Q: What does DFT-PBE give for PdPtRb4F12 (R-3m) (at 3 GPa)?
A: The volume strain εV is -12.54 %.

Q: What does HSE06@PBE give for wurtzite ZnTe?
A: The computed smallest valence-to-conduction band gap at the same k-point is 2.253 eV.
Experimentally, ZnTe (P63mc) has a band gap of 2.3 eV (nanostructure, micro-photoluminescence of single nanowires at room temperature).

Task: estimate the DFT-PBEsol result for NbYO4 (Cmmm) (at 1.5 GPa).
Answer: cell volume per atom 13.0 Å3/atom
Experimentally, NbYO4 (C2/c) at ambient pressure has a volume of 12.36 Å³/atom (diffraction).

Q: What does DFT (LDA) give for GaAl2N3 (Immm)?
A: The electron effective mass is 0.38 m_0.

Task: estimate the DFT-PBEsol result for AlInYN3 (C2/m) (remark: without LO-TO splitting).
Answer: highest Γ-point phonon frequency 627 cm⁻¹

Q: What does r²SCAN+rVV10 give for Ni5Pt2IrSi8 (Pm) ((001) biaxial strain, ε = -2.4%)?
A: The DOS near EF (about ±0.4 eV) is 0.242 states/eV per atom, the E_strain is 18.80 meV/atom and the mean in-plane stress σ∥ (positive = tensile) is -10.01 GPa.

Task: estimate the PET-OMAD-S+D3(BJ) (machine-learned potential) result for ordered YSc0.5In0.5N2 (I4/mmm) ((110) biaxial strain, ε = +2%).
Answer: cell volume per atom 13.2 Å3/atom

Q: What does DFT-PBE give for ordered Zn0.5Hg0.5Se0.5Te0.5 (R3m)?
A: The ρ_calc is 6.526 g/cm3, the nearest-neighbor distance averaged over all atoms is 2.645 Å, the lattice constant a is 4.377 Å, the c is 21.74 Å and the mean distance between the zinc site and the 4 closest atoms is 2.629 Å.

Task: estimate the DFT (LDA) result for PdFe7 (Im-3m) (remark: doubtful).
Answer: DOS near EF (about ±0.2 eV) 1.194 states/eV per atom and spin polarisation near the Fermi level 4.00 %

Task: estimate the DFT (LDA) result for BaSrZrSnO6 (Pmmm) (remark: doubtful).
Answer: hole eff. mass (directional harmonic avg.) 1.108 m_0

Task: estimate the DFT (LDA) result for ordered In0.75Ga0.25Se0.5S0.5 (R3m).
Answer: hole eff. mass (directional harmonic avg.) 0.160 m_0

Q: What does MACE-MPA-0+D3(BJ) (machine-learned potential) give for In3GaP4 (P-43m) (-3% uniaxial strain along [110], other dimensions held)?
A: The lowest ω_opt(Γ) (< 0 if imaginary) is 59.59 cm⁻¹.